DFT (LDA) predicts that InScZnO4 (space group R3m) has a bulk modulus of 169 GPa.
MACE-MPA-0 (machine-learned potential) gives SiGe (space group P6_3/mmc, hexagonal) a bulk modulus of 77 GPa.
SevenNet-0 (machine-learned potential) gives Rb2Sn2O5 (space group P4/mmm, tetragonal) a bulk modulus of 76 GPa.
rVV10 predicts that CdSb4Te7 (space group P-3m1) has a bulk modulus of 38 GPa.
PW91 gives Ag2Se (space group Fm-3m, cubic) a bulk modulus of 61 GPa.
PET-OMAD-S (machine-learned potential) gives Ga3Al3AsSb5 (space group P3m1, trigonal) a bulk modulus of 51 GPa.
DFT-PBE gives InAlO3 (space group R3c, rhombohedral) a bulk modulus of 167 GPa.
DFT-PBE gives NbN (space group Fm-3m, cubic) (cell parameters taken from ZrN) a bulk modulus of 175 GPa. In experiments on NbN (Fm-3m), the bulk modulus is 319 GPa (on a polycrystal).
MACE-MPA-0 (machine-learned potential) gives Zr2Mo2InTe8 (space group Imm2, orthorhombic) a bulk modulus of 42 GPa.
MACE-MPA-0 (machine-learned potential) predicts that V4MoN5 (space group R-3m) has a bulk modulus of 271 GPa.
DFT-PBE predicts that face-centered cubic Cu has a bulk modulus of 138 GPa. Experiment gives it a bulk modulus of 140 GPa (cold-drawn).
PET-OMat-S+D3(BJ) (machine-learned potential) gives BiPSeTe2 (space group R3m, rhombohedral) a bulk modulus of 45 GPa.
SevenNet-0 (machine-learned potential) predicts that InGaAlSb3 (space group P3m1) has a bulk modulus of 41 GPa.
GFN1-xTB (tight binding) predicts that HfSi4C3Ge2 (space group I-4m2, tetragonal) (remark: doubtful: it relaxed to a cell whose proportions differ from the given one's by over 8%) has a bulk modulus of 130 GPa.
SevenNet-l3i5 (machine-learned potential) predicts that InCu7O4 (space group P2/m, monoclinic) has a bulk modulus of 64 GPa.
PET-OMAD-S (machine-learned potential) gives ZrHf2MoSi8 (space group C222, orthorhombic) a bulk modulus of 144 GPa.
PET-OMAD-S (machine-learned potential) gives AuAg3Sn4 (space group P2/m) a bulk modulus of 70 GPa.
MACE-MPA-0 (machine-learned potential) gives full-Heusler Co2FeSi a bulk modulus of 233 GPa.
MACE-MPA-0 (machine-learned potential) gives InGaO3 (space group R-3, rhombohedral) a bulk modulus of 171 GPa.
DFT (LDA) predicts that SrSnO2 (space group P2_1/m, monoclinic) has a bulk modulus of 34 GPa.
DFT-PBE gives alpha-W a bulk modulus of 311 GPa. Experiment gives it a bulk modulus of 323 GPa.
DFT (LDA) gives beta-Mg3As2 (space group P-3m1) a bulk modulus of 60 GPa.
MACE-MPA-0 (machine-learned potential) gives PtPdRu2Si4 (space group Pm, monoclinic) a bulk modulus of 177 GPa.
DFT-PBE gives Ta (space group Im-3m, cubic) a bulk modulus of 196 GPa. As measured, it has a bulk modulus of 190 GPa (adiabatic).
PBE+D3(BJ) predicts that Zr2SSe3 (space group P-3m1, trigonal) (ordering with P-3m1 symmetry, 25% of pairs unlike) has a bulk modulus of 38 GPa.
PET-MAD-S 1.6 (machine-learned potential) predicts that Ge6Si5C (space group P3m1, trigonal) has a bulk modulus of 86 GPa.
optB86b-vdW predicts that CrN (space group I4/mmm) has a bulk modulus of 269 GPa. Experiment gives CrN (Pnma) a bulk modulus of 262 GPa (powder, 295 K, synchrotron XRD in a diamond-anvil cell).
MACE-MPA-0 (machine-learned potential) gives In2GaP3 (space group I-4m2, tetragonal) (cell parameters taken from In2GaAs3) a bulk modulus of 40 GPa.
DFT-PBE gives In2Ga3AlSb6 (space group P3m1, trigonal) a bulk modulus of 42 GPa.
SevenNet-l3i5 (machine-learned potential) predicts that TiAlN2 (space group P-4m2, tetragonal) has a bulk modulus of 203 GPa.
GFN1-xTB (tight binding) gives Ga2PAs (space group Cm, monoclinic) (cell parameters taken from In2PAs) a bulk modulus of 27 GPa.
EAM (force field) gives Au3Ni (space group Pm-3m) (on the lattice of Pt3Ni) a bulk modulus of 268 GPa.